First-principles data

At the PET-OMat-S (machine-learned potential) level, MnS (I-4m2, No. 119) (-2% (001) biaxial strain) (remark: doubtful) shows a strain energy of 2.486 meV/atom and an avg. in-plane stress (+ = tension) of -0.910 GPa.
According to LDA, GaAlO3 (Pm-3m, No. 221) (remark: doubtful: it includes the strain energy of another functional's geometry) has an E_form of -1.8 eV per atom.
At the GW (G0W0 from PBE) level, InGa2N3 (I-4m2, No. 119) (+2% (001) biaxial strain) shows a calculated energy band gap of 1.3 eV.
At the LDA level, Nb shows a V/N of 17 A^3/atom. As measured, Nb (Im-3m) has a volume of 18.07 Å³/atom (diffraction).
At the LDA level, rock-salt TiN (Fm-3m) (+3% biaxial strain in the (001) plane) shows a N(E) within ~0.2 eV of EF of 0.416 states/eV per atom, a mean Fermi speed of 7.111 10⁵ m/s, a strain energy of 35.96 meV/atom and an avg. in-plane stress (+ = tension) of 19.20 GPa.
According to PBE+D3(BJ), BiSbSTe2 (R3m, No. 160) (-2.4% (0001) biaxial strain) has a calculated smallest valence-to-conduction band gap at the same k-point of 0.707 eV.
According to PBE+D3(BJ), W4S5Se3 (P3m1, No. 156) (-3% (0001) biaxial strain) has an a-axis length of 3.104 Å, a c-axis length of 25.03 Å, a volumetric mass density of 9.003 g/cc, a mean distance to the closest neighbouring atom of 2.424 Å, a minimum distance from W to its nearest neighbors of 2.391 Å and a first-shell W bond distance (max.) of 2.516 Å.
At the PBE level, a free-standing 2D crystal of TiSTe (isotropic in-plane strain of +2%) (remark: doubtful) shows a N(E) within ~0.2 eV of EF of 0.360 states/eV per atom.
According to PBEsol, CdSnSi2O7 (C2, No. 5) has a direction-averaged hole mass mh (harmonic mean) of 1.786 m0.
According to LDA, Ta3VO10 (Pm, No. 6) (under 12 GPa pressure) has an a-axis length of 6.229 Å, a b-axis length of 3.587 Å, a c-axis length of 7.378 Å, a volumetric mass density of 7.643 g/cc, a mean distance to the closest neighbouring atom of 1.844 Å and a minimum distance from V to its nearest neighbors of 1.671 Å.
According to Stillinger-Weber (force field), Cd3S2Se (P3m1, No. 156) has a V/N of 26 A^3/atom.
At the PBEsol level, ZrPtSi2 (Pmn21, No. 31) (-1.2% (001) biaxial strain) shows a V/N of 15 A^3/atom.
According to PET-OMat-S (machine-learned potential), B2 CoFe (Pm-3m) (-2.4% biaxial strain in the (001) plane) has a strain energy of 7.557 meV/atom and an avg. in-plane stress (+ = tension) of -4.294 GPa.
According to r²SCAN, Si5GeN8 (Pm, No. 6) (-1.5% (001) biaxial strain) has a first-shell Ge bond distance (max.) of 1.821 Å and an ε⊥ (normal to the (001) plane) of 1.072 %.
According to r²SCAN+D3(BJ), α-BeCl2 has an a-axis length of 5.144 Å, a b-axis length of 9.684 Å, a c-axis length of 5.201 Å, a volumetric mass density of 2.049 g/cc, a mean distance to the closest neighbouring atom of 2.026 Å and a shortest distance between beryllium and a neighbouring atom of 2.026 Å. In experiments on it, a = 5.285, b = 9.807, c = 5.227 Å (diffraction, on the paper's own axes) and the density is 1.899 g/cm³ (α' (metastable, orthorhombic body-centred, SiS2 type)).
According to PBE+rVV10L, Cu3Sn (P63/mmc, No. 194) has a N(E) within ~0.2 eV of EF of 0.263 states/eV per atom and a total-energy difference E − E_Pmmn of -4.49 meV/atom.
According to PBE+D3, InTe (P63/mmc, No. 194) has a bulk modulus B0 of 43 GPa. In the lab, InTe (I4/mcm) shows a bulk modulus of 28.7 GPa (high-pressure diffraction).
According to PBEsol, Pt2GeSi (Pmc21) has a N(E) within ~0.2 eV of EF of 0.232 states/eV per atom.
At the PBE+D3(BJ) level, SnZnO2 (P4mm, No. 99) (remark: doubtful) shows an electron effective mass of 0.32 m0.
According to r²SCAN, TaSbCl (P3m1, No. 156) has a N(E) within ~0.2 eV of EF of 0.407 states/eV per atom and a mean Fermi speed of 5.572 10⁵ m/s.
According to PBE, In2AlP2As (P3m1, No. 156) (under 0.5 GPa pressure) has an a-axis length of 4.150 Å, a c-axis length of 10.15 Å, a volumetric mass density of 4.316 g/cc, a mean distance to the closest neighbouring atom of 2.487 Å, a minimum distance from Al to its nearest neighbors of 2.368 Å and a first-shell Al bond distance (max.) of 2.516 Å.
According to MS2, a free-standing 2D crystal of In3GaSe3S (isotropic in-plane strain of +1.5%) has an electron effective mass of 0.22 m0.
According to vdW-DF-C09, Hf4Zr4C3N5 (Cm) has a V/N of 12 A^3/atom.
At the MACE-MPA-0 (machine-learned potential) level, Ta2Ru2IrCo3 (C2/m) (remark: without LO-TO splitting) shows a highest-frequency Γ mode without LO–TO splitting of 236 cm^-1.